* C12H14N2O2Te4 (P21/c): rVV10 calculated energy band gap 0.40 eV
* C6H18N8O6S2 (P-1), -2.4% biaxial strain in the (001) plane: HSE06+D3 d_max from N to its first coordination shell 1.022 Å, (001) out-of-plane strain 1.760 %
* LiHfPd2 (Fm-3m): HSE06 hybrid DFT calculated energy band gap 0.00 eV
* Ta3Ga4 (Immm): DFT-LDA calculated energy band gap 0.00 eV
* Y5Si3 (P63/mcm): r2SCAN meta-GGA calculated energy band gap 0.00 eV; vs measured: band gap = 0 eV (a metal, no gap)
* Co3Fe3Cu2 (Cmmm): DFT (PBEsol) net magnetic moment μ 1.57 μ_B/atom
* LaFeSnN (P4/nmm), ferromagnetically ordered: SOGGA11 DOS within ~0.4 eV of E_F 0.501 states/eV per atom, degree of spin polarisation around E_F -26.02 %, max. atomic spin moment m_s 2.148 Bohr magnetons
* SrZrTeO6 (P312): HSE06 hybrid DFT calculated energy band gap 4.64 eV
* Hf3Au (P4/mmm): DFT (PBEsol) average volume per atom 20.2 Å³ per atom
* In2B2N3As (P3m1): rev-vdW-DF2 ΔH_f 0.07 eV atom⁻¹
* C5H10N2NiO8 (P-1): BEEF-vdW average volume per atom 9.9 Å³ per atom; vs measured: volume = 9.37 Å³/atom (200 K, diffraction)
* ordered BaS0.2Se0.8 (Immm): r2SCAN meta-GGA average volume per atom 36.0 Å³ per atom